DFT results

AM05 gives AgCuSc2Se4 in I-42m a cell volume per atom of 25.2 Å3/atom.

PET-OMAD-S (machine-learned potential) predicts that RbBiTe<sub>2</sub> in No. 166 has an elastic modulus C<sub>44</sub> of 19.92 GPa, a Poisson's ratio (Hill) of 0.242, a polycrystalline longitudinal sound velocity of 2.715 km s⁻¹, a transverse wave speed c<sub>T</sub> in a polycrystalline solid of 1.585 km s⁻¹ and a Debye temperature from elastic wave velocities of 155.8 K.

MACE-MPA-0 (machine-learned potential) gives Co<sub>4</sub>HfTaSi<sub>4</sub> in No. 65 a lowest zone-center optical phonon frequency (negative if imaginary) of 57.47 1/cm.

MACE-MPA-0 (machine-learned potential) gives PtNi<sub>2</sub>Al in No. 119 a compression modulus of 196 GPa.

GGA-PBEsol gives Ga<sub>5</sub>N<sub>2</sub>AsSb<sub>2</sub> in No. 8 a lowest zone-center optical phonon frequency (negative if imaginary) of 48.21 1/cm.

GGA-PBEsol gives GaAl<sub>3</sub>N<sub>2</sub>As<sub>2</sub> in No. 156 (keeping the GaAl<sub>3</sub>N<sub>2</sub>P<sub>2</sub> lattice) an average DOS within approximately ±0.2 eV of the Fermi level of 0.086 states/eV per atom.

MACE-MPA-0 (machine-learned potential) gives zircon-type ScVO<sub>4</sub> in No. 141 (pressurized to 6 GPa) a lowest zone-center optical phonon frequency (negative if imaginary) of 97.56 1/cm.

LDA gives CdVO<sub>3</sub> in No. 63 a net magnetic moment μ of 0.19 μB/atom. Measurements on CdVO3 (Pnma) find a net moment of 0.2 μB/atom (roughly, at 2 K, by SQUID magnetometry, on a polycrystal).

GAM gives Ba<sub>4</sub>Ge<sub>2</sub>SeS<sub>7</sub> in No. 1 (keeping the Ba<sub>4</sub>Si<sub>2</sub>SeS<sub>7</sub> lattice) a theoretical minimum direct energy gap of 2.476 eV.

r²SCAN predicts that Cd5S2Se2Te in Imm2 has a ΔE<sub>f</sub> of -0.73 eV per atom.

HSE06 predicts that Rb2IBrF2 in Cmcm has a Γ-point frequency of the computational cell's topmost phonon branch of 262.4 1/cm and a ΔH<sub>mix</sub> relative to RbBrF (I4/mmm) and RbIF (I4/mmm) of -17.33 meV per atom.

LDA predicts that LaAg<sub>4</sub>In in No. 216 (remark: doubtful: it includes the strain energy of another functional's geometry) has a ΔE<sub>f</sub> of -0.26 eV per atom.

HSE06 predicts that La<sub>2</sub>AgSi in No. 47 has a compression modulus of 56 GPa.

GGA-PBEsol predicts that In2AlSb3 in Cm has a cell volume per atom of 25.5 Å3/atom.

GGA-PBEsol predicts that CsMg4P2As in P4/mmm (remark: doubtful) has an ε<sub>∞</sub> (isotropic average) of 7.016, a κ<sub>l</sub>,avg (300 K) of 2.391 W/m-K, a phonon thermal conductivity κ<sub>ph</sub> in the plane normal to c at room temperature of 3.235 W/m-K, a κ<sub>ph</sub> ∥ c at room temperature of 0.704 W/m-K, an isotropic average of the lattice thermal conductivity tensor at room temperature in the absence of isotopic disorder of 2.442 W/m-K and a n<sub>avg</sub> (long-wavelength limit, mean over directions) of 2.649.

r²SCAN gives titanite-type CaGe<sub>2</sub>O<sub>5</sub> in No. 15 a unit cell dimension a of 6.558 Å, a b-axis length of 8.787 Å, a unit-cell edge length c of 6.887 Å, a theoretical density of 4.832 g/cm³, a mean distance to the closest neighbouring atom of 1.837 Å and a ∠(a, c) of the conventional cell of 113.2 °. When CaGe2O5 (phase not stated) is measured, the density is 4.86 g/cm³.

HSE06 predicts that TiRhAg2 in I4/mmm (at 1.5 GPa) has an average DOS within approximately ±0.2 eV of the Fermi level of 0.321 states/eV per atom and a Fermi velocity averaged over the Fermi surface of 5.004 10⁵ m/s.

HSE06 gives Cs2RbTlCl4 in I4/mmm (+1% uniaxial strain along [001]) a unit cell dimension a of 6.823 Å, a unit-cell edge length c of 13.79 Å, a theoretical density of 3.607 g/cm³, a mean distance to the closest neighbouring atom of 3.390 Å, a shortest Tl–neighbor distance in the first coordination shell of 3.354 Å and a longest Tl bond length in the first coordination shell of 3.411 Å.

r²SCAN+D3(BJ) gives Ta2Se in P4/nmm (+3% biaxial strain in the (001) plane) (remark: without LO-TO splitting) a top zone-centre optical mode of 222 1/cm.

MACE-MPA-0+D3(BJ) (machine-learned potential) gives GeSn<sub>2</sub>S<sub>5</sub>Se in No. 156 an elastic modulus C<sub>44</sub> of 7.96 GPa and a Poisson's ratio (Hill) of 0.288.

HSE06 predicts that Li<sub>2</sub>InAlS<sub>4</sub> in No. 121 has a Γ-point frequency of the computational cell's topmost phonon branch of 462.9 1/cm.

vdW-DF2 gives K<sub>3</sub>RbGe<sub>2</sub>As<sub>4</sub> in No. 8 a ΔE<sub>f</sub> of -0.45 eV per atom.

DSH gives HgMg<sub>3</sub>SeTe<sub>3</sub> in No. 156 a theoretical energy gap of 1.91 eV.

GGA-PBEsol predicts that Ba<sub>4</sub>Hf<sub>3</sub>TiO<sub>12</sub> in No. 38 has a lowest zone-center optical phonon frequency (negative if imaginary) of 56.96 1/cm, an ε<sub>∞</sub> (isotropic average) of 4.928 and a n<sub>avg</sub> (long-wavelength limit, mean over directions) of 2.220.